{"compound": "TaSi5C5Sn", "space_group": "Cm", "method": "MACE-MPA-0 (machine-learned potential)", "V/N [Å³/atom]": 13}
{"compound": "TiNBr", "space_group": "Cmmm", "system": "under 6 GPa pressure", "method": "DFT-PBE", "DOS within ~0.2 eV of EF [states/eV per atom]": 0.264}
{"compound": "Zn2SeTe", "space_group": "R3m", "method": "DFT-PBEsol", "wavenumber of the lowest-lying optical phonon at the Brillouin zone centre (negative if imaginary) [cm⁻¹]": 45.25}
{"compound": "Cd4ZnSe4Te", "space_group": "R3m", "system": "ε_[0001] = +2%, uniaxial", "method": "HSEsol", "calculated direct band gap [eV]": 0.491}
{"compound": "MnCu5", "space_group": "P2/m", "method": "DFT-PBE", "net spin moment [μB/atom]": 0.6}
{"compound": "La8N4O3Se3", "space_group": "Pm", "method": "MACE-MPA-0 (machine-learned potential)", "formation energy per atom [eV atom⁻¹]": -2.2}
{"compound": "CrAlO2Cl2", "space_group": "Pmm2", "system": "ε_[010] = -1.5%, uniaxial", "method": "rev-vdW-DF2", "net spin moment [μB/atom]": 0.5}
{"compound": "Nb2WMoS8", "space_group": "P3m1", "system": "+3% biaxial strain in the (0001) plane", "method": "r2SCAN+D3(BJ)", "remark": "doubtful", "DOS within ~0.4 eV of EF [states/eV per atom]": 0.357}
{"compound": "WN", "space_group": "P63/mmc", "method": "DFT-PBEsol", "V/N [Å³/atom]": 10, "expt.": "WN (P-6m2): volume = 10.23 Å³/atom (diffraction)"}
{"compound": "Co2PdNi2", "space_group": "R-3m", "system": "+2% biaxial strain in (0001), no Poisson relaxation", "method": "DFT-PBE", "DOS within ~0.2 eV of EF [states/eV per atom]": 1.290, "spin polarization P close to the Fermi level [%]": -75.44, "largest atomic spin magnetic moment [μB]": 1.821}
{"compound": "Ge2Sb2Te5", "space_group": "P-1", "system": "P-1 order with 61% unlike pairs", "method": "DFT-PBE", "formation energy per atom [eV atom⁻¹]": -0.1, "expt.": "Ge2Sb2Te5 (layered tetradymite-like, P-3m1): formation enthalpy = -96.16 kJ/mol (298 K, silver-saturated, extrapolated from 455-505 K, EMF of galvanic cells)"}
{"compound": "Sr2ZrMnO6", "space_group": "P4/mmm", "method": "DFT-PBE", "remark": "not the ground state", "V/N [Å³/atom]": 13}
{"compound": "VSn2PtS8", "system": "atomically thin sheet, in-plane strain: -0.8%, biaxial", "method": "DFT (LDA)", "WF [eV]": 6.0}
{"compound": "W4SeTe7", "space_group": "P3m1", "method": "PBE0@PBE", "calculated band gap [eV]": 1.7}
{"compound": "Sn5C7Si4", "space_group": "P3m1", "method": "DFT-PBEsol", "DOS within ~0.4 eV of EF [states/eV per atom]": 0.273}
{"compound": "RbNaSe", "space_group": "F-43m", "method": "MACE-MPA-0 (machine-learned potential)", "V/N [Å³/atom]": 37}
{"compound": "MgZnGe2O6", "space_group": "R3", "method": "SevenNet-l3i5 (machine-learned potential)", "formation energy per atom [eV atom⁻¹]": -1.8}
{"compound": "Sc2SeTe2", "system": "atomically thin sheet, +1% in-plane uniaxial strain perpendicular to the shortest lattice vector", "method": "DFT-PBEsol", "E_vac − E_CBM [eV]": 4.7}
{"compound": "TaSi3C4", "space_group": "P3m1", "system": "ε_[0001] = -1.6%, uniaxial", "method": "GFN1-xTB (tight binding)", "V/N [Å³/atom]": 12}
{"compound": "Co3Ni2Si10", "space_group": "Immm", "method": "revPBE", "remark": "doubtful: the k-mesh, or the interpolation on it, may be too coarse", "DOS within ~0.4 eV of EF [states/eV per atom]": 0.217}
{"compound": "Ta2VC3", "space_group": "Immm", "system": "(100) biaxial strain, ε = -0.75%", "method": "PET-OMat-S (machine-learned potential)", "energy difference ΔE with respect to the unstrained lattice [meV per atom]": 2.211, "average of the two in-plane principal stresses (tension taken as positive) [GPa]": -4.540}
{"compound": "SrRuO3", "space_group": "Pnma", "system": "-2% uniaxial strain along [001]", "method": "SevenNet-l3i5 (machine-learned potential)", "V/N [Å³/atom]": 13, "expt.": "unstrained SrRuO3 (Pnma): volume = 12.08 Å³/atom (diffraction)"}
{"compound": "Ba2ZrTiO6", "space_group": "Fm-3m", "method": "DFT-r2SCAN", "calculated band gap [eV]": 2.9, "expt.": "Ba2ZrTiO6 (alloy, Pm-3m): band gap = 3.3 eV (diffuse reflectance)"}
{"compound": "InAlMgO4", "space_group": "R3m", "system": "[11-20], [0001] shear strain component = +4.5%", "method": "r2SCAN+D3(BJ)-ATM", "electron effective mass [mₑ]": 0.32}